Computed values

Q: What does HSE06 give for Cu2HgGeTe3Se (Cm)?
A: The calculated E_g (direct) is 0.39 eV.

Q: What does HSE06+D3 give for chalcopyrite cadmium germanium arsenide?
A: The calculated E_g (direct) is 0.71 eV, the calculated band gap in the presence of spin-orbit coupling is 0.65 eV, the calculated density is 5.74 g/cc and the energy above the lowest-energy combination of other phases is -11 meV per atom.
When it is measured, the band gap is 0.53 eV (0 K), the band gap is 0.57 eV and the density is 5.6 g/cm³ (chalcopyrite, pycnometric).

Q: What does HSE06 give for wurtzite-derived orthorhombic zinc tin nitride (Pna21)?
A: The calculated E_g (direct) is 1.36 eV and the calculated band gap in the presence of spin-orbit coupling is 1.36 eV.

Q: What does HSE06 give for RbUO3 (Pm-3m)?
A: The calculated E_g (direct) is 3.76 eV.

Task: estimate the HSE06 result for samarium orthoantimonate (P21/c) (remark: 4f levels left out).
Answer: calculated E_g (direct) 4.28 eV

Q: What does HSE06 give for LiAlGeSe4 (I-4)?
A: The calculated E_g (direct) is 3.27 eV and the calculated band gap in the presence of spin-orbit coupling is 2.66 eV.

Task: estimate the r²SCANh result for Mg5SeS4 (I4/mmm).
Answer: calculated E_g (direct) 3.95 eV, calculated density 3.01 g/cc and energy above the lowest-energy combination of other phases 13 meV per atom

Task: estimate the HSE06 result for gold(II) sulfate (Pbca).
Answer: calculated E_g (direct) 3.12 eV and calculated band gap in the presence of spin-orbit coupling 3.14 eV

Task: estimate the HSE06 result for mercury(II) orthoborate (R-3c).
Answer: calculated E_g (direct) 4.05 eV and calculated band gap in the presence of spin-orbit coupling 3.93 eV

Task: estimate the HSE06 result for MgTeO4 (Cmcm).
Answer: calculated E_g (direct) 3.60 eV

Task: estimate the r²SCAN+rVV10 result for lithium fluoride (Fm-3m).
Answer: calculated E_g (direct) 10.38 eV
Measurements on it find a band gap of 13.6 eV (direct).

Q: What does HSE06 give for K2PtTe2 (Immm)?
A: The calculated E_g (direct) is 2.20 eV and the calculated band gap in the presence of spin-orbit coupling is 1.39 eV.

Q: What does HSE06 give for La4PtSi5O18 (P1)?
A: The calculated E_g (direct) is 2.63 eV.

Q: What does HSE06 give for sodium niobate (Pnma)?
A: The calculated E_g (direct) is 3.63 eV and the calculated band gap in the presence of spin-orbit coupling is 3.63 eV.
Experiment gives NaNbO3 (Pbcm) a smallest direct gap of 4.45 eV (295 K, spectroscopic ellipsometry) and a band gap of 3.4 eV (photoconductivity).

Q: What does r²SCAN give for CrO3 (Ama2)?
A: The calculated E_g (direct) is 2.46 eV.
Measurements on CrO3 (Ama2) find an optical gap of 2.0 eV (crystalline).

Task: estimate the HSE06 result for NaTl(SO4)2 (C2/m).
Answer: calculated E_g (direct) 3.84 eV

Q: What does HSE06 give for wurtzite gallium phosphide (P63mc)?
A: The calculated E_g (direct) is 2.17 eV.
When GaP (P63mc) is measured, the band gap is 2.19 eV (nanostructure, film, 10 K, photoluminescence excitation).

Q: What does HSE06 give for BiScS3 (R3c)?
A: The calculated E_g (direct) is 2.46 eV and the calculated band gap in the presence of spin-orbit coupling is 1.61 eV.

Q: What does HSE06 give for YInTe2 (R-3m)?
A: The calculated E_g (direct) is 1.36 eV and the calculated band gap in the presence of spin-orbit coupling is 0.34 eV.

Q: What does HSE06 give for NpHBr2 (P63/mmc)?
A: The calculated E_g (direct) is 3.27 eV.

Q: What does HSE06 give for LAMOX (P1)?
A: The calculated E_g (direct) is 4.16 eV.

Q: What does HSE06 give for Ca3Bi2Ge3O12 (Ia-3d)?
A: The calculated E_g (direct) is 4.06 eV, the calculated band gap in the presence of spin-orbit coupling is 3.59 eV, the calculated density is 5.74 g/cc and the energy above the lowest-energy combination of other phases is 50 meV per atom.

Task: estimate the HSE06 result for CuAu-ordered Ga2SbAs (P-4m2).
Answer: calculated E_g (direct) 0.66 eV
Experimentally, GaAs0.5Sb0.5 (alloy, F-43m) has a band gap of 0.81 eV.

Task: estimate the HSE06 result for Pb6SnO8 (F-43m).
Answer: calculated E_g (direct) 3.36 eV